Calculated properties

With DFT-PBEsol, we obtain for Sn4Si9C (#8) (uniaxially strained by +1.6% along [001], zero transverse strain) a computed energy band gap of 0.0 eV.

Calculations on C20H10N4S2 (P-1) with r2SCAN+D3(BJ) yield a computed energy band gap of 0.8 eV.

Calculations on beta-MoGe2 ((100) in-plane biaxial strain of +2.4%) with hybrid DFT (HSE06) yield a computed energy band gap of 0.0 eV. Experiment gives unstrained MoGe2 (phase not stated) a band gap of 0 eV (metallic, no gap).

Calculations on MoIrNi (#11) (under biaxial strain of -1.5% in the (001) plane, other dimensions fixed) with HSEsol yield a computed energy band gap of 0.0 eV.

With RS-DDH, we obtain for MoF6 (Im-3m) (at 6 GPa) a computed energy band gap of 8.5 eV.

With hybrid DFT (HSE06), we obtain for Cd2Mn2SSe3 (#1) (uniaxial strain ∥ [001]: +2.4%) a computed energy band gap of 2.3 eV.

Calculations on InGaAl8As4P6 (#6) with DFT (r2SCAN) yield a computed energy band gap of 1.7 eV.

Calculations on Sc2In3AlN6 (#156) ((0001) in-plane biaxial strain of +1.2%) with AK13 yield a computed energy band gap of 1.8 eV.

With HSE06+D3, we obtain for C7H7IN2Te (#2) (at 2 GPa) a computed energy band gap of 3.4 eV.

Calculations on Cd2OSe (I-42d) with revM06 yield a computed energy band gap of 2.3 eV.

With hybrid DFT (HSE06), we obtain for K2AgAuSe2 (C2/m) (on the lattice of K2AgAuS2) a computed energy band gap of 2.8 eV.

With DFT-PBEsol, we obtain for Mg2YTaO6 (R3) a computed energy band gap of 4.4 eV.

Calculations on InB3N2Sb2 (Pmm2) (on the lattice of InB3N2As2) with HSEsol yield a computed energy band gap of 0.2 eV.

With DFT-PBEsol, we obtain for TiVO4 (#19) a computed energy band gap of 0.0 eV.

Calculations on 6H-ZnS (uniaxial strain ∥ [11-20]: +1.5%) with MN12-SX yield a computed energy band gap of 3.1 eV. Measurements on unstrained ZnS (6H, P63mc) find a band gap of 3.84 eV.

With mBEEF, we obtain for Sn3SeTe2 (I4/mmm) (at 4 GPa) a computed energy band gap of 0.0 eV.

Calculations on Pt6In (#148) with HSEsol yield a computed energy band gap of 0.0 eV.

With DFT-PBEsol, we obtain for Zr5Ni4Al (#83) (uniaxial strain ∥ [110]: +0.8%) a computed energy band gap of 0.0 eV.

With GLLB-SC, we obtain for Hg2NCl (P63/mmc) a computed energy band gap of 2.5 eV.

Calculations on TaHf7 (#139) with DFT-PBEsol yield a computed energy band gap of 0.0 eV.

Calculations on MgIrAgIn (#216) with AM05 yield a computed energy band gap of 0.0 eV.

Calculations on PbZn3SeTe3 (Amm2) with B1WC yield a computed energy band gap of 1.7 eV.

Calculations on Ta2W4Mo (#166) (uniaxial strain ∥ [0001]: +1.2%) with SCAN+rVV10 yield a computed energy band gap of 0.0 eV.

Calculations on Cs4BiSbO5 (#8) with DD-RSH-CAM yield a computed energy band gap of 5.1 eV.

With r2SCAN+D3(BJ), we obtain for C6H4S4 (#14) (at 1.5 GPa) a computed energy band gap of 1.2 eV.

Calculations on PbH3Br (#36) (at 2.5 GPa) with DD-r2SCANH yield a computed energy band gap of 4.7 eV.

With LAK, we obtain for Ge2S2SeTe (#6) a computed energy band gap of 0.0 eV.

Calculations on C7H8S (#4) ((010) in-plane biaxial strain of +1.2%) with DFT (LDA) yield a computed energy band gap of 3.3 eV.

Calculations on ZrTiTa2V4Ge4 (#25) with SOGGA yield a computed energy band gap of 0.0 eV.

With DFT (r2SCAN), we obtain for Pb2Ti4O9F2 (#12) ((010) in-plane biaxial strain of -2%) a computed energy band gap of 2.7 eV. As measured, unstrained Pb2Ti4O9F2 (C2/m) has an optical gap of 3.0 eV (at an unstated temperature, by diffuse reflectance spectroscopy).

Calculations on ZrTi2NiSi4 (#6) ((001) in-plane biaxial strain of -1.2%) with DFT (LDA) yield a computed energy band gap of 0.0 eV.

Calculations on chalcopyrite CuGaTe2 (uniaxially strained by +1% along [110], zero transverse strain) with DFT (LDA) yield a computed energy band gap of 0.2 eV. Experiment gives unstrained CuGaTe2 (chalcopyrite, I-42d) a band gap of 1.2 eV (300 K).